Simulation summary

PBE run on La2Sb [I4/mmm, No. 139] finished: mean atomic volume = 33 A^3/atom; vs measured: volume = 32.32 Å³/atom (diffraction)
SevenNet-l3i5 (machine-learned potential) run on NbSi2 [P3_212, No. 153], neutral vacant silicon site, 27-atom cell, Nb-rich finished: E_f = 1.0 eV
r2SCAN+D3(BJ)-ATM run on SrCaZn4P4 [C2/m] finished: formation energy = -0.8 eV/atom
LDA run on BaTe, (110)-oriented slab, about 10 Å thick, with Pb for the outermost Ba finished: computed band gap = 0.7 eV
vdW-DF2 run on rock-salt YSb [Fm-3m], neutral Sb vacancy, 32-atom cell, Y-rich (remark: doubtful: it includes the strain energy of another functional's geometry) finished: E_f = 0.7 eV
PBE+D3(BJ) run on BiSb3Se6 [R3m, No. 160], phosphorus substituting for selenium (site 3 of 6), 16.7% P (remark: doubtful) finished: c = 55.16 Å
PW91 run on Li2MnO2 [P-3m1, No. 164], (0001) slab, 5.2 Å film finished: conduction band minimum below the vacuum level = 0.9 eV
r²SCAN run on β-Si3N4 [P6_3/m, No. 176], (0001) slab, 5.8 Å film (remark: doubtful: it includes the strain energy of another functional's geometry) finished: surface energy per unit area = 2.9 J/m^2; vs measured: Si3N4 (phase not stated): mean surface energy = 1.8 J/m² (clean powder)
PBEsol run on MnCo2 [P-3m1, No. 164], (0001) slab, 11.8 Å film (remark: doubtful) finished: mean density of states in a window of roughly ±0.2 eV centred on EF = 1.577 states/eV per atom
PBEsol run on GeSi2O6 [C2, No. 5], neutral silicon-on-germanium antisite defect, 36-atom cell, from the pure elements finished: E_f = -3.6 eV
B3LYP+D3(BJ) run on Hf2ZrSnTi4O16 [C2, No. 5] (remark: doubtful: it includes the strain energy of another functional's geometry) finished: mixing enthalpy with respect to I-4 HfZrTi2O8 and I-4 HfSnTi2O8 = -0.106 meV atom⁻¹
PBEsol run on InP, (110)-oriented slab, about 10 Å thick finished: unit-cell parameter a = 4.150 Å, b = 5.869 Å, mean nearest-neighbour distance = 2.526 Å, vertical distance between the top and bottom atoms = 8.777 Å
r²SCAN run on MgAg6Zn [P4/mmm, No. 123], aluminum substituting for magnesium, 1 in 4 finished: unit-cell parameter a = 4.086 Å, c = 8.074 Å, average distance from the impurity site to the 12 nearest atoms = 2.872 Å, change in average atomic volume = -0.658 %
HSE06@PBE run on A-type La2O3, (11-20) slab, 9.8 Å film finished: computed smallest direct gap = 4.056 eV; vs measured: La2O3 (C-form, Ia-3): optical gap = 5.6 eV (film, onset of strong absorption, UV absorption edge)
PBE run on MgZn4S5, (11-20)-oriented slab, about 8 Å thick (on the ordered crystal's own axes), with Se for the outermost S finished: conduction band minimum below the vacuum level = 3.6 eV
PBE run on LiCl [Immm], S substituting for Cl, under +1.6% of biaxial strain in the (110) plane, 1 in 16 finished: total spin magnetic moment of the cell = 1 μ_B, largest local spin magnetic moment μ_spin = 0.855 μ_B
PBE+D3(BJ) run on K [Fm-3m] finished: mean density of states in a window of roughly ±0.4 eV centred on EF = 0.752 states/eV per atom
PBEsol run on InGaS3 [R3c, No. 161], (11-20) slab, 9.5 Å film finished: surface energy per unit area = 0.4 J/m^2
PET-MAD-S 1.6 (machine-learned potential) run on Cs4Sn3PbI12 [Im-3m] finished: mean atomic volume = 49 A^3/atom
PBEsol run on Si2CGe [P3m1, No. 156], phosphorus substituting for germanium, 1 in 9 finished: unit-cell parameter a = 3.413 Å, c = 5.900 Å, average distance from the impurity site to the 4 nearest atoms = 2.244 Å, change in average atomic volume = -0.835 %
PBE+D3(BJ) run on Ga3P3H2 [R3m, No. 160], germanium substituting for phosphorus (site 3 of 3), 1 in 12 (remark: doubtful: the moment doesn't fit the electron count, so bands are partly filled on this k-mesh) finished: total spin magnetic moment of the cell = 0.554 μ_B, largest local spin magnetic moment μ_spin = 0.096 μ_B
PBE run on BiSbS3, tin substituting for bismuth in a sheet, 1 in 4 (remark: doubtful: the moment doesn't fit the electron count, so bands are partly filled on this k-mesh) finished: total spin magnetic moment of the cell = 0.778 μ_B, largest local spin magnetic moment μ_spin = 0.126 μ_B
r²SCAN run on ZrSe2 [P2_1/c, No. 14], niobium substituting for zirconium, 12.5% Nb finished: unit-cell parameter a = 6.442 Å, b = 6.686 Å, c = 6.682 Å, average distance from the impurity site to the 7 nearest atoms = 2.703 Å, change in average atomic volume = -0.631 %
PBEsol run on Ti2NbN3 [Immm, No. 71], (001) slab, 18.2 Å film finished: mean nearest-neighbour distance = 2.086 Å, slab thickness between the outermost nuclei = 16.67 Å, shortest nearest-neighbor distance = 1.987 Å